Simulation summary

Q: What does HSE06 give for RuGaF6 (#148)?
A: The volume is 12.5 Å³ per atom.

Task: estimate the PBEsol result for Pt3O4 (platinum(II,IV) oxide) (#223).
Answer: volume 12.4 Å³ per atom

Q: What does r2SCAN+rVV10 give for Fe4STe3 (#99) (remark: doubtful)?
A: The volume is 21.3 Å³ per atom.

In the lab, ZnTe (F-43m) shows a volume of 28.22 Å³/atom (diffraction).
Task: estimate the Stillinger-Weber (force field) result for ZnTe (zinc telluride) (#181) (remark: doubtful: it relaxed to a cell whose proportions differ from the given one's by over 8%).
Answer: volume 26.8 Å³ per atom

Task: estimate the LDA result for Pb4SnSTe4 (#139) (uniaxial strain ε = -0.8% along [001]).
Answer: volume 31.0 Å³ per atom

Task: estimate the r2SCAN result for Ta8Nb3 (#12) (at a pressure of 1.5 GPa).
Answer: volume 17.9 Å³ per atom

Task: estimate the r2SCAN result for LiBGeS4 (#82) (I-4 ordering, 78% unlike pairs).
Answer: volume 18.6 Å³ per atom

Task: estimate the PET-OMAD-S (machine-learned potential) result for SnGeSe2 (Pmmm).
Answer: volume 23.9 Å³ per atom

Q: What does PBEsol give for Cd2Zn3SeSTe3 (#8) (Cm ordering, 67% unlike pairs)?
A: The volume is 27.3 Å³ per atom.

Q: What does rev-vdW-DF2 give for ZrSnS2Se2 (#156) (biaxial ε∥ = -1.2%, (0001) plane)?
A: The volume is 23.8 Å³ per atom.

Task: estimate the PBEsol result for MgHgMn2Te4 (#160) (remark: not the ground state).
Answer: volume 32.2 Å³ per atom

Q: What does SCC-DFTB (tight binding) give for Ag5Si (#38) (uniaxial strain ε = +1% along [100])?
A: The volume is 19.0 Å³ per atom.

Task: estimate the r2SCAN+SOC result for Hg2PoTe (#123) (uniaxial strain ε = +3% along [110]).
Answer: volume 30.2 Å³ per atom

Task: estimate the PBEsol result for K3TaSeTe3 (#160).
Answer: volume 36.3 Å³ per atom

Experimentally, unstrained CH4N2S (Pnma) has a volume of 11.27 Å³/atom (diffraction).
Task: estimate the rVV10 result for thiourea (CH4N2S) (#62) (uniaxial strain ε = +1.2% along [001]).
Answer: volume 10.6 Å³ per atom

Experiment gives MgGeO3 (C2/c) a volume of 10.88 Å³/atom (293 K, diffraction).
Q: What does MACE-MPA-0 (machine-learned potential) give for perovskite magnesium metagermanate?
A: The volume is 9.5 Å³ per atom.

In experiments on MnMoO4 (C2/m), the volume is 14.23 Å³/atom (diffraction).
Task: estimate the PBEsol result for MnMoO4 (P4/nbm) (remark: not the ground state).
Answer: volume 10.8 Å³ per atom

Task: estimate the r2SCAN result for La3FeIn (#221).
Answer: volume 29.0 Å³ per atom

Task: estimate the PBEsol result for Ca3NiMnO6 (#167) (remark: not the ground state).
Answer: volume 11.2 Å³ per atom

Measurements on IrSi (Pnma) find a volume of 13.99 Å³/atom (diffraction).
Task: estimate the vdW-DF-cx result for orthorhombic iridium monosilicide.
Answer: volume 14.3 Å³ per atom

Task: estimate the PET-MAD-S 1.6 (machine-learned potential) result for MgZn7S7Se (#156).
Answer: volume 20.3 Å³ per atom

Task: estimate the r2SCAN+D3(BJ) result for CuGaN2Se6 (#163).
Answer: volume 18.7 Å³ per atom

Task: estimate the PBEsol result for ScHfN (P-6m2) (at 10 GPa).
Answer: volume 14.1 Å³ per atom

Experiment gives ZrSi (Cmcm) a volume of 17.49 Å³/atom (diffraction).
Task: estimate the r2SCAN result for beta-zirconium monosilicide.
Answer: volume 17.6 Å³ per atom